Task: estimate the r2SCAN result for cubic PaS [Fm-3m].
Answer: enthalpy of formation -1.7 eV per atom

Task: estimate the r2SCAN result for hexagonal SrSe2 [P63/mmc].
Answer: lightest principal electron mass 0.71 m_e, heaviest principal electron mass 0.77 m_e, interband spacing to the next-higher band at the electron band edge 1.57 eV, minimum CB to CB+1 separation ΔE_min around the CBM 1.12 eV, abs(Ec↑ − Ec↓) 0.00 eV and lowest hole effective mass in any crystal direction 0.87 m_e

Q: What does HSE06 give for rhombohedral In2TaNbO6 [R3]?
A: The computed minimum vertical gap between the valence and conduction bands is 2.63 eV, the computed band gap with SOC is 2.18 eV, the volumetric mass density is 5.25 g/cm3 and the ΔE vs. competing phases is 61 meV/atom.

Q: What does Meep, on r²SCAN give for hexagonal Nb7Si2N10 [P63/mmc] (gap: HSE06, wavelength: 248, period: 100, width: 30, height: 150)?
A: The wire-grid polarizer extinction ratio at 248 nm is 50.6 dB and the TM transmittance of the wire-grid polarizer at 248 nm is 41 %.

Q: What does r²SCAN+rVV10 give for tetragonal Ca3PbSe4 (102) [I4/mmm]?
A: The surface formation energy is 0.7 J/m².

Task: estimate the r²SCAN+rVV10 result for orthorhombic Sr14Ge11N6 [Pmmn].
Answer: enthalpy of formation -0.8 eV per atom

Task: estimate the Meep, on r²SCAN result for tetragonal Sr2RhO4 [I41/acd].
Answer: wire-grid polarizer extinction ratio at 365 nm 7.5 dB and TM transmittance of the wire-grid polarizer at 365 nm 74 %

Task: estimate the r2SCAN result for B2 RuSi.
Answer: line resistivity at 8 nm linewidth and 300 K (square cross-section, r2SCAN with any spin-orbit coupling correction) 24.8 uOhm cm, r2SCAN Drude scattering time τ of electrons at 300 K, including any SOC correction 32.6 fs, phonon-limited resistivity at 77 K from the Ziman formula (r2SCAN, including any spin-orbit correction) 0.63 uOhm cm, Drude plasma frequency from r2SCAN, SOC-corrected where applicable 5.74 eV, d ln ρe-ph/dT at T = 300 K (r2SCAN, SOC-corrected where applicable) 0.381 % per K and ρ_max/ρ_min over directions (r2SCAN, SOC-corrected where applicable) 1.00

Task: estimate the r2SCAN result for cubic ZrAuAl [F-43m].
Answer: volumetric mass density 8.40 g/cm3, ΔE vs. competing phases 28 meV/atom and cohesive energy (E_coh) 4.90 eV per atom

Task: estimate the r2SCAN result for tetragonal SrCaNi2H6 [P4/nmm].
Answer: V/N 9 A^3/atom

Task: estimate the r2SCAN result for BaTi2SnO6 [R3m].
Answer: V/N 13 A^3/atom

Task: estimate the r2SCAN result for monoclinic Ca2Mg(CO3)3 [Cc].
Answer: ε∞ (r2SCAN) 2.61

Measurements on U3O8 (Amm2) find a band gap of 1.89 eV (film, UV-vis spectroscopy).
Q: What does r2SCAN give for U3O8 [P-62m]?
A: The computed VBM–CBM gap is 0.0 eV.

Task: estimate the r²SCAN+rVV10 result for rhombohedral GaAs3 [R3m].
Answer: enthalpy of formation 0.0 eV per atom

Task: estimate the r2SCAN result for CaFe2O4-type SrY2O4.
Answer: incompressibility 121 GPa

Q: What does AMSET without the carriers' screening of phonons (r²SCAN's bands fitted to HSE06's, with spin-orbit coupling) give for trigonal Mg5ZnSb2As2 [P3m1] (temperature: 300, bands: hse06, carriers: electrons, doping: 19)?
A: The AMSET electron drift mobility at T = 300 K is 164 cm²/(V s), the electron drift mobility along the second-best axis at T = 300 K from AMSET is 175 cm²/(V s), the Fröhlich scattering fraction for electrons in the impurity-free crystal at 300 K is 92 %, the Fröhlich scattering rate for electrons in the pristine material at 300 K is 43.8 per ps, the electron mobility at n = 10¹⁹ cm⁻³ and 300 K (AMSET) is 130 cm²/(V s) and the electrical conductivity σ calculated with AMSET for 10¹⁹ cm⁻³ electron doping at 300 K is 208 S/cm.